{"compound": "chalcopyrite CuGaSe2", "system": "under 2 GPa", "method": "DFT-r2SCAN", "unit-cell edge length a [Å]": 5.560, "unit-cell edge length c [Å]": 11.01, "theoretical density [g/cm3]": 5.686, "average nearest-neighbor distance ⟨dNN⟩ [Å]": 2.392, "shortest Cu–neighbor distance in the first coordination shell [Å]": 2.385, "largest Cu–ligand distance in the first coordination shell [Å]": 2.385, "expt.": "CuGaSe2 (chalcopyrite, I-42d) at ambient pressure: a = 5.604, c = 11.089 Å, density 5.56 g/cm³"}
{"compound": "Zr3InC", "space_group": "No. 221", "method": "DFT (LDA)", "average volume per atom [Å³/atom]": 18.0}
{"compound": "Fe2RuAl3", "space_group": "P4/mmm", "method": "DFT-HSE06", "remark": "doubtful: it relaxed to a cell whose proportions differ from the given one's by over 8%", "density of states within about 0.4 eV of the Fermi energy [states/eV per atom]": 0.323, "spin polarization near the Fermi level [%]": -23.24, "maximum spin magnetic moment on a single atom [μ_B]": 2.734}
{"compound": "TaRu2Co", "space_group": "No. 123", "method": "TM", "density of states within about 0.2 eV of the Fermi energy [states/eV per atom]": 1.075, "mean Fermi velocity ⟨vF⟩ [10⁵ m/s]": 3.930}
{"compound": "beta-WB", "space_group": "Cmcm", "system": "-2.4% uniaxial strain along [010]", "method": "DFT-PBEsol", "average volume per atom [Å³/atom]": 10.2, "expt.": "unstrained WB (I41/amd): volume 10.27 Å³/atom (diffraction)"}
{"compound": "Ca2Rh3In", "space_group": "R-3m", "method": "DFT-HSE06", "B0 [GPa]": 107}
{"compound": "LiScAlBiO6", "space_group": "R3", "system": "+3% uniaxial strain along [1-100]", "method": "SOGGA", "theoretical lowest direct band-gap energy E_dir [eV]": 1.323}
{"compound": "SnSi3Ge6", "space_group": "No. 8", "system": "under 2 GPa", "method": "DFT-HSE06", "average volume per atom [Å³/atom]": 22.5}
{"compound": "In3Ga2B2As7", "space_group": "R3m", "method": "GFN1-xTB (tight binding)", "average volume per atom [Å³/atom]": 21.8}
{"compound": "Sn4TiS4Se6", "space_group": "No. 156", "system": "under 1 GPa", "method": "CAM-B3LYP", "theoretical bandgap energy [eV]": 3.43}
{"compound": "Sc3Al2GaN6", "space_group": "No. 156", "method": "OFR2", "directional harmonic mean hole mass ⟨1/mh*⟩⁻¹ [m_e]": 4.162}
{"compound": "alpha-TiAu", "method": "PET-OMAD-S (machine-learned potential)", "Voigt–Reuss–Hill shear modulus [GPa]": 69.02, "aggregate Young's modulus Y (VRH) [GPa]": 179.5, "polycrystalline Poisson's ratio ν (Hill average)": 0.300, "longitudinal wave velocity of the polycrystalline aggregate [km s⁻¹]": 4.416, "polycrystalline transverse sound velocity [km s⁻¹]": 2.359, "elastic Debye temperature θD [K]": 308.9}